HfCrCN in R3m by MACE-MPA-0 (machine-learned potential) → lowest optical phonon at the zone centre (negative if imaginary) 119.9 cm⁻¹
h-BN in P63/mmc, +0.75% biaxial strain in the (0001) plane by GFN1-xTB (tight binding) → volume 9.3 Å³ per atom [measured: unstrained BN (P63/mmc): volume = 9.04 Å³/atom (diffraction)]
gamma′-Fe4C in Pm-3m, no. 221, FM by revPBE → net magnetic moment 1.63 μB per atom
Co3Fe in P4/mmm, no. 123, (100)-plane biaxial strain: +2% by r2SCAN meta-GGA → net magnetic moment 2.08 μB per atom